Computed values

1. cubic Mn in Im-3m, #229: DFT (PBE) (remark: not the ground state) density of states within about 0.2 eV of the Fermi energy 2.057 states/eV per atom, Fermi-surface average of v$_F$ 2.616 10⁵ m/s, spin polarisation in the vicinity of the Fermi level 52.02 %, C11 265.6 GPa, C12 241.8 GPa, C44 140.1 GPa
2. tetragonal CGe$_3$Si$_2$ in I-4m2, #119: DFT (PBE) C44 77.61 GPa, VRH Poisson's ratio 0.209, empirical-model Hv 9.864 GPa, polycrystalline P-wave velocity 6.459 km s⁻¹, S-wave velocity of the polycrystalline material 3.919 km s⁻¹, Debye temperature derived from elastic moduli 486.5 K
3. orthorhombic BCo in Pnma, #62, +1% uniaxial strain parallel to [100]: PET-OMAD-S (machine-learned potential) average volume per atom 7.5 Å^3/atom [experiment: unstrained BCo (Pnma): volume 7.86 Å³/atom (diffraction)]
4. B27 SiTi, -1% uniaxial strain parallel to [010]: PET-OMat-S (machine-learned potential) average volume per atom 14.9 Å^3/atom